Computed values

Compound, Space group, System, Method, Remark, Result, experimental value
ordered Ga0.625Al0.375Te0.375Se0.625, P3m1, 0.5 GPa, rev-vdW-DF2, -, hole eff. mass (directional harmonic avg.) 0.321 m₀, -
TiIr, P4/mmm, "+1.8% shear, axes [001] and [100]", HSE12s+SOC, -, electronic density of states near the Fermi level (within about 0.2 eV) 0.595 states/eV per atom; avg. Fermi velocity v_F 5.491 10⁵ m/s; strain energy 1.153 meV per atom; stress in shear 1.446 GPa, -
InGa4Al2As7, R3m, -, hybrid DFT (HSE06), -, "calculated direct gap E_g,dir 1.056 eV", -
BaSn, Cmcm, -, DFT (r2SCAN), -, volumetric mass density 5.328 g/cm3; ⟨d_NN⟩ 3.319 angstrom; a-axis lattice constant 5.366 angstrom; lattice constant b 12.63 angstrom; c-axis length 4.709 angstrom; smallest separation between any tin atom and another atom 2.984 angstrom, "a = 5.31, b = 12.485, c = 4.65 Å (diffraction, on the paper's own axes)"
CoAg, R-3m, -, optB86b-vdW+SOC, -, magnetization M 0.83 μB per atom, -
ZrNbCoSi2, I-4m2, -, PBEsol+SOC, -, magnetization M 0.32 μB per atom, -
K4Au2PBi, Amm2, -, hybrid DFT (HSE06), -, "calculated direct gap E_g,dir 1.568 eV", -
CsS3, P-1, -, DFT-PBEsol, -, formation enthalpy -0.60 eV atom⁻¹, -
GdAgOSe, P4/nmm, in the unit cell of LaAgOSe, DSH, -, magnetization M 1.75 μB per atom, -
Hf2Ge, I4/mcm, "biaxial ε_∥ = +1.6%, (110) plane", HISS+SOC, doubtful, electronic density of states near the Fermi level (within about 0.2 eV) 0.344 states/eV per atom, -
Ta2W3Ti2, R-3m, -, DFT (LDA), -, electronic density of states near the Fermi level (within about 0.2 eV) 1.216 states/eV per atom, -
Sr2Ni6Sn, C2/m, -, hybrid DFT (HSE06), -, volume 16.8 Å^3/atom, -
ordered BaN3Br0.5Cl0.5, Pm, -, DFT-PBEsol, -, "calculated direct gap E_g,dir 4.168 eV", -
ScIn2Te4, Imma, -, SevenNet-l3i5 (machine-learned potential), without LO-TO splitting, highest phonon wavenumber at q = 0 (without LO–TO splitting) 195 cm-1, -
cubic TlBr, Pm-3m, -, GW (G₀W₀@HSE06), -, "calculated direct gap E_g,dir 3.485 eV", "smallest direct gap = 3.02 eV (CsCl structure, 4.2 K, X6+ to X6-)"
Ti2C, P-3m1, in the unit cell of Zr2C, hybrid DFT (HSE06), -, calculated VBM–CBM gap 0.00 eV, -
AgC2N3, Cmcm, -, rVV10, doubtful, hole eff. mass (directional harmonic avg.) 1.343 m₀, -
C14H4S12, P-1, -1% biaxial strain in the (001) plane, r2SCAN+D3(BJ), -, calculated VBM–CBM gap 1.18 eV, -
ordered SrCuCrTe0.5S2.5, Pm, -, DFT (r2SCAN), doubtful, hole eff. mass (directional harmonic avg.) 1.041 m₀, -
WAl8, I4/mmm, "biaxial ε_∥ = +1%, (001) plane", DFT (r2SCAN), -, volume 15.8 Å^3/atom, -
ordered Ga0.5Al0.5Sb0.25As0.75, P3m1, -, DFT (r2SCAN), -, volumetric mass density 4.590 g/cm3; ⟨d_NN⟩ 2.485 angstrom; a-axis lattice constant 4.086 angstrom; c-axis length 13.51 angstrom; avg. NN distance at the Sb site (4 neighbors) 2.603 angstrom, -
Mn2S3, R-3c, -, DFT (r2SCAN), doubtful: it includes the strain energy of another functional's geometry, formation enthalpy -0.73 eV atom⁻¹, -
MoAg4, I4/m, -, DFT (LDA), "doubtful: the run may have ended in a false, metastable or unconverged electronic or spin state", electronic density of states near the Fermi level (within about 0.2 eV) 1.361 states/eV per atom; largest single-site spin moment (m_max) 0.001 μ_B, -
ordered K0.5Na0.5AlGe, P4mm, 6 GPa, DFT-PBEsol, -, a-axis lattice constant 4.086 angstrom; c-axis length 7.319 angstrom; volumetric mass density 3.551 g/cm3; ⟨d_NN⟩ 2.734 angstrom; shortest bond length from Al to its first coordination sphere 2.562 angstrom; maximum distance from Al to its first-shell neighbors 2.567 angstrom, -